Simulation summary

According to HSE06 hybrid DFT, Cs2AgVS4 (Fddd) has a theoretical largest energy gap near the Fermi level of 2.426 eV and a theoretical energy of the lowest unoccupied state relative to the highest occupied state of 2.426 eV.
At the r2SCAN meta-GGA level, the point defect Sn_Ir in H₆IrMgNa (No. 216) (site fraction 1/4) shows a theoretical largest energy gap near the Fermi level of 2.236 eV and a theoretical energy of the lowest unoccupied state relative to the highest occupied state of 0.000 eV.
According to MACE-MPA-0 (machine-learned potential), Sr2IrZn (R3m) has a c44 of 6.29 GPa and an isotropic Poisson ratio (VRH) of 0.290.
At the HSE06 hybrid DFT level, the β-niobium hemicarbide (101̄0) surface (No. 162) (thickness t = 6.2 Å) shows an average DOS within approximately ±0.2 eV of the Fermi level of 0.317 states/eV per atom.
According to GGA-PBEsol, the Ca₅Se₄Te (001) surface (No. 87) (thickness t = 11.9 Å) has a CBM depth below vacuum of 2.87 eV.
According to GGA-PBEsol, Fe2CoPt3 (P4/mmm) has an average DOS within approximately ±0.4 eV of the Fermi level of 0.924 states/eV per atom, a spin polarization near E_F of -40.04 %, an isotropic shear modulus μ (Hill approximation) of 116.5 GPa, a Young's modulus E in the Hill approximation of 301.3 GPa, a c11 of 472.2 GPa and a c12 of 99.37 GPa.
At the HSE06 hybrid DFT level, a thin (112̄0)-oriented layer of GeHgS (with a thickness of about 9 Å) shows a theoretical band-gap energy of 0.88 eV.
At the r2SCAN meta-GGA level, the point defect V_Nb⁰ (next to 1 C and 5 N) in C₂N₆Nb₃Ti₅ (No. 6) (relative to the pure elements, supercell of 32 atoms) shows a formation enthalpy of 2.21 eV.
According to PET-MAD-S 1.6 (machine-learned potential), the point defect As_Se (site 6 of 6) in Se₆SnTaTi (No. 156) (site fraction 1/24) (remark: doubtful: it includes the strain energy of another functional's geometry) has a substitutional energy of 1.08 eV.
At the GGA-PBEsol level, the Fe₄GaHf₅ (110) surface (No. 123) (thickness t = 8.8 Å) shows a mean nearest-neighbor separation of 2.601 Å, a height difference between the highest and lowest nuclei in the film of 7.131 Å and a smallest interatomic separation of 2.457 Å.
According to GGA-PBEsol, the point defect Zn_La⁰ in Cu₂LaZn₂ (No. 139) (simulation box of 25 atoms) has an average DOS within approximately ±0.4 eV of the Fermi level of 0.564 states/eV per atom.
At the r2SCAN meta-GGA level, I substituting for Te in CrPd5Te (P4/mmm) (1 in 4) (remark: not the ground state) shows a substitutional energy of 1.44 eV.
According to PBEsol+D3(BJ), an ultrathin sheet of GeS₂Se₄Sn₂ has a CBM depth below vacuum of 5.44 eV.
At the r2SCAN meta-GGA level, Na3BiO4 (I4/mmm) shows an absorption edge at α = 10 μm⁻¹ of 1.948 eV, a spectral reflectance at 589 nm of 19.28 %, a real refractive index (589 nm) of 2.419, a real refractive index (193 nm) of 1.654 and an imaginary refractive index (193 nm) of 0.973.
At the r2SCAN meta-GGA level, O′3-type Co₂Na₃O₆Sb shows a magnetization M of 0.50 Bohr magnetons per atom.
At the HSE06 hybrid DFT level, the silver(II) sulphate (100) surface (No. 82) (thickness t = 11.7 Å) (remark: doubtful: it includes the strain energy of another functional's geometry) shows a surface formation energy of 0.13 J m-2.
According to GGA-PBEsol, Mo₂NbTaW₄ (No. 115) has an incompressibility of 281 GPa.
At the HSE06 hybrid DFT level, the CuSn₂ (311) surface (No. 225) (thickness t = 9.6 Å) shows a theoretical band-gap energy of 0.00 eV.
At the r2SCAN+D3(BJ)-ATM level, the As₂HgK₂Na₂ (112̄0) surface (No. 166) (thickness t = 5.3 Å) shows a surface formation energy of 0.32 J m-2.
According to HSE06 hybrid DFT, BiRu2AlO6 (R3) has a largest local spin magnetic moment μ_spin of 1.412 μ_B.
At the r2SCAN meta-GGA level, the Ni₃Sb (100) surface (No. 139) (thickness t = 9.2 Å) shows a work function of 4.67 eV.
According to r2SCAN meta-GGA, the point defect V_Pd⁰ (4-fold site) in CuO₆Pd₃ (No. 65) (simulation box of 30 atoms) has an average outward displacement of the defect's nearest neighbors of -0.052 Å and a maximum host-atom displacement of 0.128 Å.
At the r2SCAN+SOC level, the (11-20) surface of Sc3Sb2S (P-3m1) (3.9 Å film) shows a work function of 3.77 eV.
According to HSE06 hybrid DFT, caesium tetraiodocadmate (No. 11) has an a-axis length of 8.294 Å, a lattice parameter b of 8.584 Å and a lattice parameter c of 11.03 Å. In experiments on it, a = 7.827, b = 8.397, c = 11.05 Å (diffraction, on the paper's own axes).
At the r2SCAN meta-GGA level, Pd₇PtSn (No. 42) shows a theoretical band-gap energy of 0.00 eV.
According to r2SCAN+rVV10, an ultrathin sheet of HfS₂SeTaTe (remark: doubtful: it includes the strain energy of another functional's geometry) has a mixing energy relative to isostructural HfTaS₂Se₂ and HfTaS₂Te₂ sheets of 1.145 meV per atom.
According to HSE06 hybrid DFT, CoNiCu3 (I4mm) (remark: doubtful: it includes the strain energy of another functional's geometry) has a formation enthalpy of 0.03 eV atom⁻¹.
According to GGA-PBEsol, the zircon-type CrEuO₄ (110) surface (thickness t = 10.3 Å) has a work function of 4.72 eV.
At the r2SCAN+rVV10 level, a neutral Ni vacancy in NiCu2 (P-3m1) (27-atom cell) (remark: doubtful) shows a total spin magnetic moment of the cell of 3.957 μ_B.
At the HISS level, the Bi₄Sc₅Se (110) surface (No. 139) (thickness t = 11.7 Å) shows a work function of 3.76 eV.
According to AM05, the point defect V_P⁰ (site 1 of 2) in Mg₂NaP₂Rb (No. 99) (simulation box of 24 atoms) (remark: doubtful: the moment doesn't fit the electron count, so bands are partly filled on this k-mesh) has a theoretical largest energy gap near the Fermi level of 0.470 eV and a theoretical energy of the lowest unoccupied state relative to the highest occupied state of 0.000 eV.
According to v2-sregTM, the point defect Hᵢ⁰ in CrNb₅ (No. 65) (simulation box of 24 atoms) has an average DOS within approximately ±0.4 eV of the Fermi level of 1.147 states/eV per atom.